DFT results

Task: estimate the DFT (PBEsol) result for berlinite (AlPO4) [P3121].
Answer: cell volume per atom 13.2 Å³ per atom
Experimentally, AlPO4 (P3121) has a volume of 12.86 Å³/atom (diffraction).

Task: estimate the CHGNet 0.3.0 (machine-learned potential) result for tetragonal copper oxide CuO [No. 131] (-1.2% uniaxial strain parallel to [001]).
Answer: cell volume per atom 11.1 Å³ per atom
Experimentally, unstrained CuO (C2/c) has a volume of 10.13 Å³/atom (diffraction).

Task: estimate the r2SCAN meta-GGA result for orthorhombic Rb-Bi compound Rb₂Bi₃ [No. 69].
Answer: cell volume per atom 44.4 Å³ per atom

Task: estimate the PET-OMAD-S (machine-learned potential) result for Cu3AsSe4 [I-42m] (+0.75% biaxial strain in the (100) plane).
Answer: cell volume per atom 21.0 Å³ per atom

Task: estimate the PET-MAD-S 1.6 (machine-learned potential) result for rhombohedral indium gallium oxide InGaO₃ [No. 148] (under biaxial strain of -1.2% in the (0001) plane).
Answer: cell volume per atom 11.0 Å³ per atom
As measured, unstrained InGaO3 (P63/mmc) has a volume of 11.42 Å³/atom (diffraction).

Q: What does DFT-LDA give for tetragonal lithium bismuth fluoride Li₂BiF₅ [No. 87] (remark: doubtful: the cell may not be fully relaxed)?
A: The cell volume per atom is 14.9 Å³ per atom.

Q: What does DFT (PBEsol) give for hexagonal tantalum ruthenium nitride TaRuN₂ [No. 174]?
A: The cell volume per atom is 10.9 Å³ per atom.

Q: What does DFT (PBEsol) give for hexagonal titanium copper antimonide TiCuSb [No. 194]?
A: The cell volume per atom is 16.3 Å³ per atom.

Task: estimate the r2SCAN meta-GGA result for ScInN2 [C2/m] (+4.5% biaxial strain in the (001) plane).
Answer: cell volume per atom 12.8 Å³ per atom

Q: What does GFN1-xTB (tight binding) give for tetragonal Ga₄PAs₃ [No. 115]?
A: The cell volume per atom is 23.6 Å³ per atom.

Task: estimate the PET-OMAD-S (machine-learned potential) result for monoclinic In-Al compound In₂Al₅ [No. 12].
Answer: cell volume per atom 19.3 Å³ per atom

Task: estimate the DFT-LDA result for rhombohedral Nb₂Si₃C₅ [No. 160] (P = 4 GPa).
Answer: cell volume per atom 11.4 Å³ per atom

Task: estimate the PET-MAD-S 1.6 (machine-learned potential) result for rhombohedral Pb₄Sn₃S₅Se₂ [No. 160] (under biaxial strain of -2% in the (0001) plane).
Answer: cell volume per atom 26.2 Å³ per atom

Task: estimate the SevenNet-l3i5 (machine-learned potential) result for monoclinic PdIr₃GeSi₃ [No. 6].
Answer: cell volume per atom 15.0 Å³ per atom

Task: estimate the PBE+D3(BJ) result for VReS2Te2 [P-6m2] (+2% biaxial strain in the (0001) plane).
Answer: cell volume per atom 19.3 Å³ per atom

Q: What does DFT (PBEsol) give for fluorite-type MgF₂ (P = 16 GPa)?
A: The cell volume per atom is 8.9 Å³ per atom.
Experiment gives MgF2 (P42/mnm) at ambient pressure a volume of 10.88 Å³/atom (diffraction).

Q: What does DFT (PBEsol) give for cubic potassium cobalt fluoride K₃CoF₆ [No. 225]?
A: The cell volume per atom is 16.6 Å³ per atom.

Q: What does MACE-MPA-0 (machine-learned potential) give for rhombohedral Sb₂Ga₂PAs₃ [No. 160]?
A: The cell volume per atom is 28.7 Å³ per atom.

Q: What does DFT (PBEsol) give for monoclinic Pb₃Si₅C₄Ge₄ [No. 6]?
A: The cell volume per atom is 17.4 Å³ per atom.

Task: estimate the SevenNet-0+D3(BJ) (machine-learned potential) result for rhombohedral LaYAlGaO₆ [No. 146].
Answer: cell volume per atom 11.1 Å³ per atom

Task: estimate the DFT (PBEsol) result for cubic Cd-Al compound CdAl [No. 227].
Answer: cell volume per atom 19.7 Å³ per atom

Task: estimate the DFT (PBE) result for chalcopyrite-type ZnSiP₂.
Answer: cell volume per atom 19.3 Å³ per atom

Task: estimate the PET-MAD-S 1.6 (machine-learned potential) result for Cs2NaI3 [P-3m1].
Answer: cell volume per atom 48.3 Å³ per atom

Q: What does SevenNet-0 (machine-learned potential) give for hexagonal titanium palladium germanide TiPdGe [No. 189] (under biaxial strain of -1% in the (0001) plane)?
A: The cell volume per atom is 15.9 Å³ per atom.
Experimentally, unstrained TiPdGe (P-62m) has a volume of 15.52 Å³/atom (293 K, diffraction).

Q: What does PBE+U give for tetragonal barium lead hafnium oxide Ba₂PbHfO₆ [No. 123]?
A: The cell volume per atom is 15.8 Å³ per atom.

Task: estimate the MACE-MPA-0+D3(BJ) (machine-learned potential) result for orthorhombic-II HfO₂ (under biaxial strain of +2% in the (010) plane).
Answer: cell volume per atom 10.1 Å³ per atom
When unstrained HfO2 (P21/c) is measured, the volume is 11.53 Å³/atom (diffraction).

Q: What does PET-OMat-S (machine-learned potential) give for tetragonal ruthenium cobalt nickel silicide Ru₂CoNiSi₈ [No. 99] (P = 12 GPa)?
A: The cell volume per atom is 13.2 Å³ per atom.

Q: What does DFT (PBEsol) give for monoclinic RuNi₃Ge₃Si [No. 6] (under biaxial strain of -1.2% in the (001) plane)?
A: The cell volume per atom is 13.0 Å³ per atom.

Task: estimate the rev-vdW-DF2 result for trigonal indium gallium selenide In₃GaSe₄ [No. 156].
Answer: cell volume per atom 28.7 Å³ per atom

Q: What does GFN1-xTB (tight binding) give for orthorhombic InB₅N₄P₂ [No. 38]?
A: The cell volume per atom is 13.6 Å³ per atom.

Q: What does r2SCAN meta-GGA give for monoclinic mercury zinc selenide HgZn₅Se₆ [No. 6] (under biaxial strain of +1% in the (001) plane)?
A: The cell volume per atom is 24.1 Å³ per atom.

Task: estimate the r2SCAN meta-GGA result for orthorhombic silver tin antimonide Ag₁₂Sn₃Sb [No. 25] (-0.8% uniaxial strain parallel to [001]).
Answer: cell volume per atom 18.9 Å³ per atom